Computed values

Ba₂Ca₂Hg₄BiSb₃ (space group No. 8)
functional: HSE06
theoretical band gap Eg: 0.00 eV

InGa2TeSe2, sheet, +3% uniaxial strain in its plane, at right angles to a shortest lattice vector, other dimensions held
functional: HSE06@PBE
theoretical band gap Eg: 1.71 eV

Mg₂LaAs₂ (space group No. 164)
functional: HSE06
theoretical band gap Eg: 0.00 eV

Ba₂GaVO₆ (space group No. 225)
functional: vdW-DF-C09
theoretical band gap Eg: 1.57 eV

Sr4Hf3RuO12 (space group P4/mmm), on the lattice of Ba4Hf3RuO12
functional: HSE06
theoretical band gap Eg: 0.00 eV

LaPtIn₄Ga₂ (space group No. 123), (001) plane strained biaxially by +3%, remaining dimensions unchanged
functional: PBEsol
theoretical band gap Eg: 0.00 eV

Mg₂GdLi (space group No. 139), in the Mg₂GdAg lattice
functional: HSE06
theoretical band gap Eg: 0.00 eV

AgZn₂GaO₄ (space group No. 121)
functional: r2SCAN
theoretical band gap Eg: 0.42 eV

MgYRh₂Ge₂ (space group No. 164)
functional: r²SCAN+SOC
theoretical band gap Eg: 0.00 eV

15R-zinc sulfide, shear strain of +1.5% between the [11̄00] and [112̄0] directions
functional: r²SCAN+rVV10
theoretical band gap Eg: 2.69 eV
measured: unstrained ZnS (β, F-43m): band gap 3.66 eV

BaTeCl (space group No. 12)
functional: sX-LDA
theoretical band gap Eg: 1.93 eV

Sb₃AsS₃ (space group No. 166), (0001) in-plane biaxial strain of -1.5%
functional: rev-vdW-DF2
theoretical band gap Eg: 0.00 eV

InGa₇Se₇S (space group No. 156), (0001) in-plane biaxial strain of +1%
functional: LDA
theoretical band gap Eg: 0.47 eV

Ta₄ReTe₁₀ (space group No. 8), (001) in-plane biaxial strain of -1%
functional: HSE06
theoretical band gap Eg: 0.00 eV

La₈W₂Te₄SeS (space group No. 12)
functional: optB88-vdW
theoretical band gap Eg: 0.00 eV

YNaSn2S4 (space group P2/m)
functional: HSE06
theoretical band gap Eg: 1.34 eV

In₄GaAs₃Bi₂ (space group No. 44)
functional: BEEF-vdW
theoretical band gap Eg: 0.00 eV

SbAlO₃ (space group No. 160)
functional: DD-r²SCANH
theoretical band gap Eg: 4.93 eV

Al₇P₂As₃Sb₂ (space group No. 8)
functional: LDA
theoretical band gap Eg: 0.65 eV

CsBH₂F₂ (space group No. 44)
functional: HSE06
theoretical band gap Eg: 6.58 eV

RbKAg2Cl6 (space group P-1), at 4 GPa
functional: HSE06
theoretical band gap Eg: 0.00 eV

ScPS₂Se₂ (space group No. 1)
functional: evGW0@r²SCAN
theoretical band gap Eg: 2.42 eV

Nb₂Mn (space group No. 139)
functional: r2SCAN
theoretical band gap Eg: 0.00 eV

Hf₂Cu₂GeSiSb₂ (space group No. 115)
functional: HSE06
theoretical band gap Eg: 0.00 eV

Nb₃MoN₂ (space group No. 156)
functional: HSE06
theoretical band gap Eg: 0.00 eV

MgMnF₆ (space group No. 149)
functional: evGW@r²SCAN
theoretical band gap Eg: 8.56 eV

Ca3WO6 (space group P21/c), -1.2% uniaxial strain along [100]
functional: r2SCAN
theoretical band gap Eg: 3.62 eV
measured: unstrained Ca3WO6 (P21/c): band gap 3.6 eV (powder, diffuse reflectance)

KLiCrO₄ (space group No. 82), (001) in-plane biaxial strain of +2%
functional: HSE03
theoretical band gap Eg: 4.29 eV

B₅N₃PAs (space group No. 44)
functional: r2SCAN
theoretical band gap Eg: 0.70 eV

URe2 (space group Cmcm), +1% biaxial strain in the (001) plane
functional: HSE06
theoretical band gap Eg: 0.00 eV

Sc₂IrNi₂Pt (space group No. 15), shear strain of +3.38% between the [001] and [010] directions
functional: HSE06
theoretical band gap Eg: 0.00 eV

Ta₃WTi₂C₆ (space group No. 164)
functional: PBEsol
theoretical band gap Eg: 0.00 eV